compound & space group & system & method & remark & result & measured \\
\hline
TiVO4 & I-4m2 & -1% biaxial strain in the (110) plane & PBEsol & - & lattice constant a 3.744 Å; lattice constant c 9.269 Å; density 4.162 g/cm³; mean distance to the nearest neighbour 1.906 Å; shortest distance from V to its first shell of neighbours 1.899 Å; longest distance from V to its first shell of neighbours 1.919 Å & - \\
β-MnO2 & P42/mnm & -2.4% biaxial strain in the (001) plane & PBEsol & - & density of states at the Fermi level 0.227 states/eV per atom; energy relative to the unstrained cell 15.13 meV/atom; mean in-plane stress, positive in tension -11.54 GPa & - \\
tetragonal ordered AlTe0.5Se0.5 & #123 & - & PET-MAD-S 1.6 (machine-learned potential) & - & lowest optical phonon at the zone centre (negative if imaginary) -129.3 cm⁻¹ & - \\
ScBiFe2O6 & R3 & - & PET-OMat-S (machine-learned potential) & - & elastic constant C44 60.81 GPa; Poisson's ratio (Hill average) 0.301; longitudinal speed of sound in a polycrystal 5.915 km/s; transverse speed of sound in a polycrystal 3.158 km/s; elastic Debye temperature 457.5 K & - \\
rhombohedral Li2TaNbO6 & #146 & -1.6% biaxial strain in the (0001) plane & LDA & doubtful & mean electron effective mass 1.18 m_e & - \\
monoclinic Ta5NbN6 & #8 & +1% biaxial strain in the (010) plane & r2SCAN & - & longest distance from Ta to its first shell of neighbours 2.181 Å; strain normal to the (010) plane -0.448 % & - \\
monoclinic CuGaW2O8 & #15 & - & PBEsol & - & volume 11 Å³/atom & - \\
rhombohedral Li2NiMn3O8 & #166 & +0.5% biaxial strain in the (0001) plane & PBE & not the ground state & net magnetic moment 0.8 μB/atom & unstrained LiNi0.5Mn1.5O4 (cation-ordered cubic spinel, P4332): saturation moment per atom = 0.4571 μB (powder, 2 K, VSM magnetization isotherm) \\
rhombohedral PbSnSeTe & #160 & -1.2% biaxial strain in the (0001) plane & PBEsol & - & lowest optical phonon at the zone centre (negative if imaginary) 44.34 cm⁻¹ & - \\
orthorhombic BiNbTe4 & #74 & +1% biaxial strain in the (010) plane & HSE06 & - & calculated band gap 0.2 eV & - \\
tetragonal ordered W0.5Mo0.5O3 & #103 & -1.5% biaxial strain in the (001) plane & r2SCAN & - & calculated smallest direct gap 1.292 eV & - \\
RuCoIrTiSi8 & Pmm2 & - & RPBE & doubtful: it includes the strain energy of another functional's geometry & formation energy -0.3 eV/atom & - \\
trigonal In3GaTe2S2 & #156 & +1.5% biaxial strain in the (0001) plane & PBE0@PBE & - & calculated smallest direct gap 1.280 eV & - \\
trigonal PbSiN2 & #156 & +1% biaxial strain in the (0001) plane & PBE+D3(BJ) & - & strain normal to the (0001) plane -0.166 % & - \\
tetragonal Ag3Cu3N2 & #115 & +1.5% uniaxial strain along [110] & PBE & - & volume 17 Å³/atom & - \\
cubic Ba2LiOsO6 & #225 & +0.75% biaxial strain in the (111) plane & PBEsol & - & calculated band gap 0.0 eV & - \\
orthorhombic ScGaAlN3 & #44 & - & RPBE & - & hole mass (harmonic mean over directions) 0.485 m_e & - \\
orthorhombic SnSi11 & #21 & +0.75% biaxial strain in the (001) plane & r2SCAN & doubtful & energy relative to the unstrained cell 1.280 meV/atom & - \\
trigonal ordered AlSe0.75S0.25 & #156 & +3% biaxial strain in the (0001) plane & PBE+D3(BJ) & - & strain normal to the (0001) plane -1.705 % & - \\
SnPb2Ge3 & I-4m2 & +4.5% uniaxial strain along [100], other dimensions held & PET-MAD-S 1.6 (machine-learned potential) & - & energy relative to the unstrained cell 14.65 meV/atom; uniaxial stress, positive in tension 3.344 GPa & - \\
InCr3O4Cl4 & - & sheet, +1.5% biaxial strain in its plane & HSE06 & - & net magnetic moment 0.8 μB/atom & - \\
cubic triniobium tin & - & - & PBE & - & formation energy -0.2 eV/atom & NbSn0.3333 (alloy, Pm-3n): formation enthalpy = -0.1678 eV/atom (298 K, Knudsen effusion mass spectrometry at high temperature) \\
monoclinic In2GaBN4 & #6 & - & GFN1-xTB (tight binding) & - & volume 13 Å³/atom & - \\
WMoN & I41md & -1% uniaxial strain along [110] & PBEsol & - & volume 12 Å³/atom & - \\
trigonal HfTa4NbC6 & #156 & - & LDA (VWN) & - & calculated band gap 0.0 eV & - \\
T′-phase lanthanum cuprate & - & +3.6% uniaxial strain along [110] & PBEsol & - & lattice constant a 4.020 Å; lattice constant c 12.39 Å; density 6.729 g/cm³; mean distance to the nearest neighbour 2.215 Å; shortest distance from La to its first shell of neighbours 2.369 Å; longest distance from La to its first shell of neighbours 2.369 Å & unstrained La2CuO4 (Cmce): density = 7.03 g/cm³ (single crystal, annealed in N2); unstrained La2CuO4 (tetragonal, I4/mmm): a = 3.814, c = 13.15 Å (tetragonal approximation of orthorhombic structure) \\
NaIn & Fd-3m & - & PBE & - & lowest optical phonon at the zone centre (negative if imaginary) 90.36 cm⁻¹ & - \\
trigonal VNbN & #156 & - & PBEsol & - & volume 12 Å³/atom & - \\
rhombohedral Sb2Te3 (antimony(III) telluride) & #166 & +3% biaxial strain in the (0001) plane, other dimensions held & PBE+D3(BJ) & - & energy relative to the unstrained cell 16.58 meV/atom; mean in-plane stress, positive in tension 2.654 GPa & - \\
Ni2In-type MnNiGe & - & -2% biaxial strain in the (0001) plane & PBE & - & lattice constant a 4.003 Å; lattice constant c 5.319 Å; density 8.381 g/cm³; mean distance to the nearest neighbour 2.427 Å; shortest distance from Ge to its first shell of neighbours 2.311 Å; longest distance from Ge to its first shell of neighbours 2.666 Å & unstrained MnNiGe (MnNiGe type, hexagonal, P63/mmc): a = 4.066, c = 5.391 Å \\
CdS & P-6m2 & - & r2SCAN+D3(BJ) & - & volume 21 Å³/atom & CdS (F-43m): volume = 24.81 Å³/atom (diffraction) \\
trigonal Cd2AsCl & #156 & +2% uniaxial strain along [0001] & PBEsol & - & lattice constant a 4.419 Å; lattice constant c 6.892 Å; density 4.776 g/cm³; mean distance to the nearest neighbour 2.606 Å; shortest distance from Cd to its first shell of neighbours 2.540 Å; longest distance from Cd to its first shell of neighbours 2.781 Å & - \\